First-principles data

Crystal & Symmetry & Case & Theory & Remark & Result & observed \\
\hline
CoNiSn4 & P4/nmm & - & MACE-MPA-0 (machine-learned potential) & without LO-TO splitting & highest optical phonon frequency at Γ 195 cm^-1 & - \\
Sn$_3$Ge$_5$ & P3m1 & at 1 GPa & PBE & - & volume change -2.006 % & - \\
cadmium(II) chloride & R$\bar{3}$m & - & r2SCAN+D3(BJ) & - & volume per atom 25 Å³ per atom & volume = 24.94 Å³/atom (diffraction) \\
Mo$_2$WTa$_3$ & Amm2 & -2.25% uniaxial strain along [010] & PBE & - & density of states N(E) averaged over approximately E$_F$ ± 0.2 eV 0.706 states/eV per atom & - \\